{"formula": "Ba3C4N2", "sg": "P21/c", "xc": "DFT (r2SCAN)", "calculated E_gap [eV]": 2.37}
{"formula": "NaGaAs4", "sg": "Pnma, no. 62", "xc": "hybrid DFT (HSE06)", "calculated E_gap [eV]": 0.84}
{"formula": "HfP2S6", "sg": "R3", "xc": "r2SCAN+rVV10", "calculated E_gap [eV]": 2.29}
{"formula": "LaAlTeO6", "sg": "P-6c2, no. 188", "xc": "hybrid DFT (HSE06)", "calculated E_gap [eV]": 5.55}
{"formula": "CaMgMn2O4", "sg": "Pmn21, no. 31", "xc": "hybrid DFT (HSE06)", "calculated E_gap [eV]": 2.69}
{"formula": "KInAs4", "sg": "Fdd2, no. 43", "xc": "hybrid DFT (HSE06)", "calculated E_gap [eV]": 0.83}
{"formula": "YBiO4", "sg": "P2/c", "xc": "DD-r2SCANH with spin-orbit coupling", "calculated E_gap [eV]": 2.66}
{"formula": "ordered Hg0.5Cd1.5InAsS2", "sg": "Pm, no. 6", "xc": "hybrid DFT (HSE06)", "calculated E_gap [eV]": 0.70}
{"formula": "Mg8ZnN6", "sg": "P63/mcm, no. 193", "xc": "hybrid DFT (HSE06)", "calculated E_gap [eV]": 2.20}
{"formula": "Ag2BeGeTe4", "sg": "I-4, no. 82", "xc": "hybrid DFT (HSE06)", "calculated E_gap [eV]": 1.01}
{"formula": "Ta3Mo3N4", "sg": "Amm2", "xc": "DFT (PBEsol)", "calculated E_gap [eV]": 0.00}
{"formula": "Cs2HgSnSe2S2", "sg": "C2/c", "xc": "DFT (r2SCAN)", "calculated E_gap [eV]": 1.26}
{"formula": "Cu2Pt4SiB2S10", "sg": "P2221", "xc": "hybrid DFT (HSE06)", "calculated E_gap [eV]": 1.65}
{"formula": "indium monosulfide", "sg": "P63/mmc, no. 194", "experiment": "InS (Pnnm): band gap = 1.9 eV (single crystal, 300 K, optical measurements)", "xc": "HSE06+D3", "calculated E_gap [eV]": 1.70}
{"formula": "NaGaGe3", "sg": "Pnma", "xc": "rev-vdW-DF2", "calculated E_gap [eV]": 0.00}
{"formula": "α-tin monosulfide", "sg": "Pnma, no. 62", "experiment": "band gap = 1.09 eV (orthorhombic (GeS-type, Pnma), single crystal, 300 K, optical absorption)", "xc": "hybrid DFT (HSE06)", "calculated E_gap [eV]": 0.91}
{"formula": "LiCu2VO4", "sg": "Pmn21", "xc": "hybrid DFT (HSE06)", "calculated E_gap [eV]": 2.71}
{"formula": "Y2InSbO7", "sg": "Imma, no. 74", "experiment": "Y2InSbO7 (pyrochlore, Fd-3m): optical gap = 2.62 eV", "xc": "hybrid DFT (HSE06)", "calculated E_gap [eV]": 4.03}
{"formula": "HfZrTa2O9", "sg": "C2/m, no. 12", "xc": "hybrid DFT (HSE06)", "calculated E_gap [eV]": 4.55}
{"formula": "PbS2", "sg": "P2", "xc": "hybrid DFT (HSE06)", "calculated E_gap [eV]": 1.32}
{"formula": "luzonite-type In0.25Ga0.75N", "experiment": "In0.25Ga0.75N (alloy, wurtzite, P63mc): band gap = 2.71 eV (film, spectroscopic ellipsometry)", "xc": "an optimally tuned hybrid with spin-orbit coupling", "calculated E_gap [eV]": 2.21}
{"formula": "silver aluminum telluride", "sg": "P-4m2, no. 115", "experiment": "AgAlTe2 (chalcopyrite, I-42d): band gap = 2.27 eV (direct)", "xc": "r2SCAN+rVV10", "calculated E_gap [eV]": 1.08}
{"formula": "TlNbS3", "sg": "P21/c, no. 14", "xc": "r2SCAN+rVV10", "calculated E_gap [eV]": 0.58}
{"formula": "RbGaSi7P2", "sg": "P21/m, no. 11", "xc": "hybrid DFT (HSE06)", "calculated E_gap [eV]": 1.12}